Compound, Space group, System, Functional, Remark, Result, observed
β-copper(II) orthovanadate, -, -, HISS, not the ground state; doubtful, calculated widest gap in the density of states around EF 3.435 eV, Cu3V2O8 (phase not stated): band gap = 2.28 eV (hydrothermal synthesis with PVP)
Hf₄SnS₇Se₃, P3m1, "neutral V_Hf (site 3 of 4), 45-atom cell", DD-r2SCANH, -, calculated widest gap in the density of states around EF 1.411 eV; calculated energy separation between the highest filled and lowest empty states 1.411 eV, -
hexagonal perovskite Ba₅Ta₄O₁₅, -, "Si_O (site 3 of 3), 1 in 15", PBEsol0, doubtful, calculated widest gap in the density of states around EF 1.174 eV; total spin moment ms of the cell 0.222 μ_B; largest atomic spin magnetic moment 0.053 μ_B, "undoped Ba5Ta4O15 (layered perovskite type, P-3m1): band gap = 3.9 eV (powder)"
Zn₃MoN₄, Pmn2₁, "Si_N (site 2 of 3), 1 in 16", DFT (r2SCAN), doubtful, calculated widest gap in the density of states around EF 0.492 eV, -
MgZn₅S₂Se₄, Cm, -, hybrid DFT (HSE06), -, calculated widest gap in the density of states around EF 2.724 eV; calculated energy separation between the highest filled and lowest empty states 2.724 eV, -
In₂Al₄P₅As, P3m1, -, hybrid DFT (HSE06), -, calculated widest gap in the density of states around EF 2.153 eV; calculated energy separation between the highest filled and lowest empty states 2.153 eV, -
Ga₂AlPSb₂, Cm, "Ge_Sb, 1 in 10", DFT (LDA), -, calculated widest gap in the density of states around EF 0.595 eV; calculated energy separation between the highest filled and lowest empty states 0.000 eV, -
Sr₂PtH₄, I4/mmm, "neutral V_H (12-fold site), 35-atom cell", BEEF-vdW, -, calculated widest gap in the density of states around EF 1.102 eV; calculated energy separation between the highest filled and lowest empty states 0.000 eV, -
PbCd₅S₆, Pm, "neutral V_S (site 4 of 6), 24-atom cell", RS-DDH, -, calculated widest gap in the density of states around EF 2.151 eV; calculated energy separation between the highest filled and lowest empty states 2.151 eV, -
hexagonal GaTe, P63/mmc, "P substituting for Ga, 6.25% P", r2SCAN0, -, calculated widest gap in the density of states around EF 1.845 eV; calculated energy separation between the highest filled and lowest empty states 1.845 eV, "GaTe (P63/mmc): smallest direct gap = 1.45 eV (film, optical transmission)"
Cs₂TiP₂, Ibam, "neutral Hᵢ, 30-atom cell", DD-RSH-CAM, -, calculated widest gap in the density of states around EF 1.314 eV; calculated energy separation between the highest filled and lowest empty states 1.314 eV; total spin moment ms of the cell 1 μ_B; largest atomic spin magnetic moment 0.599 μ_B, -
wurtzite magnesium selenide, P6₃mc, -, r2SCAN+rVV10, -, calculated widest gap in the density of states around EF 3.284 eV; calculated energy separation between the highest filled and lowest empty states 3.284 eV, "MgSe (zinc blende, F-43m): band gap = 4.05 eV (300 K)"
SrI₂ (strontium iodide), R3̄m, "Se_I (site 2 of 2), 1 in 16", DD-PBE0, -, calculated widest gap in the density of states around EF 2.990 eV; calculated energy separation between the highest filled and lowest empty states 2.920 eV; total spin moment ms of the cell 1 μ_B; largest atomic spin magnetic moment 0.518 μ_B, -
YSc₅InN₇, Cm, "C_N (site 3 of 7), 1 in 28", hybrid DFT (HSE06), "doubtful: a missing or small moment may come from starting with too little spin, or none", calculated widest gap in the density of states around EF 1.277 eV; calculated energy separation between the highest filled and lowest empty states 0.000 eV; total spin moment ms of the cell 0.000 μ_B; largest atomic spin magnetic moment 0.000 μ_B, -
BiSbSe2Te, P-1, -, PBEsol+D3(BJ), -, calculated widest gap in the density of states around EF 0.549 eV; calculated energy separation between the highest filled and lowest empty states 0.549 eV, "BiSbSe2Te (tetradymite solid solution, R-3m): band gap = 0.3 eV (77 K, scanning tunneling spectroscopy)"
Cd₂HgS₂Te, Imm2, "neutral S_Te, 30-atom cell", hybrid DFT (HSE06), -, calculated widest gap in the density of states around EF 0.982 eV; calculated energy separation between the highest filled and lowest empty states 0.982 eV, -
Ba₃Hf₂ZrO₉, P3̄m1, "S_O (next to 1 Hf and 1 Zr), 1 in 18", N12-SX, -, calculated widest gap in the density of states around EF 3.739 eV; calculated energy separation between the highest filled and lowest empty states 3.739 eV, -
AgRhF4, C2/c, -, TPSSh, -, calculated widest gap in the density of states around EF 2.414 eV; calculated energy separation between the highest filled and lowest empty states 2.414 eV, -
ZnN6, P1, "C substituting for N (site 5 of 8), 1 in 24", HISS, doubtful, calculated widest gap in the density of states around EF 3.058 eV, -
Bi5SbS4Te5, P3m1, "N substituting for S (site 1 of 4), 1 in 12", rVV10, -, calculated widest gap in the density of states around EF 0.579 eV; calculated energy separation between the highest filled and lowest empty states 0.000 eV, -
Fr₂HCl, R3̄m, "Cs_Fr, 1 in 14", hybrid DFT (HSE06), -, calculated widest gap in the density of states around EF 3.832 eV; calculated energy separation between the highest filled and lowest empty states 3.832 eV, -
YAlGe₂O₇, C2, "neutral Oᵢ, 33-atom cell", hybrid DFT (HSE06), -, calculated widest gap in the density of states around EF 4.858 eV; calculated energy separation between the highest filled and lowest empty states 4.858 eV, -
MgPb₄S₅, Immm, -, DFT (r2SCAN), -, calculated widest gap in the density of states around EF 0.741 eV; calculated energy separation between the highest filled and lowest empty states 0.741 eV, -
YMoN3, C2/c, "W substituting for Mo, 1 in 8", DSH, -, calculated widest gap in the density of states around EF 3.360 eV; calculated energy separation between the highest filled and lowest empty states 3.360 eV, -